[PET-MAD-S 1.6 (machine-learned potential)] rock salt hafnium(IV) carbide, shear strain of +1.12% between the [001] and [110] directions: energy relative to the unstrained structure = 0.741 meV per atom, shear component of the stress tensor = 1.735 GPa
[AM05] Cu2SSe in P-6m2: heat of formation = 0.00 eV atom⁻¹
[DFT-PBEsol] Sn₃STe₂ in P3̄m1 (remark: without LO-TO splitting): highest Γ-point phonon frequency = 179 cm⁻¹
[DFT-PBE] HfTiO4 in I-4m2, at 15 GPa: calculated direct band gap = 2.613 eV
[DFT-PBE] WSe₃ (tungsten triselenide) in P4/nmm (remark: doubtful): electronic density of states near the Fermi level (within about 0.2 eV) = 0.216 states/eV per atom
[MACE-MPA-0 (machine-learned potential)] SnSi₄C₅ in I4̄m2: incompressibility = 195 GPa
[DFT-PBE] Cd₃Hg₃Be₅ZnS₁₂ in P31m, (0001) biaxial strain, ε = -3%: calculated bandgap energy = 0.57 eV
[DFT-PBE] WTaS4 in P-3m1 (remark: doubtful): electronic density of states near the Fermi level (within about 0.4 eV) = 0.317 states/eV per atom
[HSE06@PBE] Tl₂Na₃Ag₃Se₄ in Cm, cell parameters taken from K₂Na₃Ag₃Se₄: calculated bandgap energy = 1.71 eV
[rVV10] SnSbF in P6̄m2: electronic density of states near the Fermi level (within about 0.2 eV) = 0.472 states/eV per atom, average electron speed at the Fermi level = 7.020 10⁵ m/s
[DFT (LDA)] VWSe4 in P-6m2: electronic density of states near the Fermi level (within about 0.2 eV) = 0.469 states/eV per atom, electron spin polarization in an energy window around E_F = -12.95 %, largest local magnetic moment (spin contribution) = 0.452 μ_B
[DFT (LDA)] Pt₂SSe₃, sheet, in-plane strain: -2%, biaxial: calculated bandgap energy = 1.42 eV
[rev-vdW-DF2] PbTiCSe in P3m1: electronic density of states near the Fermi level (within about 0.2 eV) = 0.431 states/eV per atom, average electron speed at the Fermi level = 5.859 10⁵ m/s
[LAK] Mn₂SSe in P6̄m2 (remark: doubtful: it includes the strain energy of another functional's geometry): heat of formation = -0.87 eV atom⁻¹
[B3LYP] SiO2 in I41/amd: calculated direct band gap = 8.861 eV; vs experiment: SiO2 (P42/mnm): optical gap = 8.75 eV (single crystal, 290 K, optical absorption threshold)
[DFT-PBE] PbZnSeTe in R3m, cell parameters taken from CdZnSeTe: avg. NN distance r_NN = 2.537 Å, average Pb-site bond length (4 nearest neighbors) = 2.850 Å
[DFT-PBEsol] chalcopyrite CdSnAs2 in I-42d: D_calc = 5.638 g/cc, avg. NN distance r_NN = 2.629 Å, lattice parameter along the a axis = 6.112 Å, unit cell dimension c = 12.01 Å, average Sn-site bond length (4 nearest neighbors) = 2.626 Å; vs experiment: density = 5.66 g/cm³ (298 K, pycnometry), a = 6.092 Å (chalcopyrite, X-ray diffraction)
[DFT-PBEsol] GdB₃C₃ in R3m: V/N = 9.8 Å³/atom
[WC] GeSi4C4Sn in P3m1: electronic density of states near the Fermi level (within about 0.2 eV) = 0.132 states/eV per atom
[HSE06@PBE] AlGa3N4 in Pmm2: calculated bandgap energy = 2.56 eV; vs experiment: AlGa3N4 (alloy, P63mc): band gap = 3.95 eV (film, 106 nm, 300 K, spectroscopic ellipsometry)
[HSE06@PBE] Ge₂CO₆ in C222, cell parameters taken from Si₂CO₆: calculated bandgap energy = 5.98 eV
[SevenNet-l3i5 (machine-learned potential)] WNi in R-3m: V/N = 13.8 Å³/atom
[revPBE] Mg₂PdZn in P4/mmm, +1% [001] uniaxial strain (remark: without LO-TO splitting): highest Γ-point phonon frequency = 264 cm⁻¹
[DFT-PBEsol] InGaAl₂Sb₄ in Amm2: heat of formation = -0.09 eV atom⁻¹